Computed values

FOTi (Pmmn); r²SCAN (remark: the magnetic order is undecided); largest atomic magnetic moment 0.71 μ_B; net magnetization 0.00 T; absolute spin polarisation at the Fermi level 0.0 %; E(lowest non-FM order) − E(FM) -0.9 meV per magnetic atom
CsMo2O11P2 (P21/c); r2SCAN+U; largest atomic magnetic moment 0.44 μ_B; net magnetization 0.00 T; E(lowest non-FM order) − E(FM) -4 meV per magnetic atom
perovskite KCuF3 (I4/mcm); HSE06+D3; largest atomic magnetic moment 0.81 μ_B; net magnetization 0.00 T; E(lowest non-FM order) − E(FM) -27 meV per magnetic atom; vs measured: ordered moment 0.54 μB (tetragonal D4h^18, for Cu, 4.2 K)
Ba5NiZn2 (Fmmm); r²SCAN; largest atomic magnetic moment 0.24 μ_B; net magnetization 0.01 T; absolute spin polarisation at the Fermi level 4 %; E(lowest non-FM order) − E(FM) 58 meV per magnetic atom
RhSiU (Pnma); r²SCAN; largest atomic magnetic moment 2.24 μ_B; net magnetization 0.00 T; absolute spin polarisation at the Fermi level 0.0 %; E(lowest non-FM order) − E(FM) -33 meV per magnetic atom; vs measured: ordered moment 0.5 μB (for U), saturation moment per atom 0.1667 μB (single crystal, 1.5 K, magnetization)
NiCoTa2Te2 (R3m); r2SCAN+rVV10 (remark: the magnetic order is undecided); largest atomic magnetic moment 0.64 μ_B; net magnetization 0.09 T; absolute spin polarisation at the Fermi level 95 %; E(lowest non-FM order) − E(FM) -0.2 meV per magnetic atom
CoZn (P4/mmm); r²SCAN; largest atomic magnetic moment 1.49 μ_B; net magnetization 0.67 T; absolute spin polarisation at the Fermi level 1 %; E(lowest non-FM order) − E(FM) 27.8 meV per magnetic atom
NaFePO5 (P1); r2SCAN+U; largest atomic magnetic moment 3.85 μ_B; net magnetization 0.00 T; E(lowest non-FM order) − E(FM) -36 meV per magnetic atom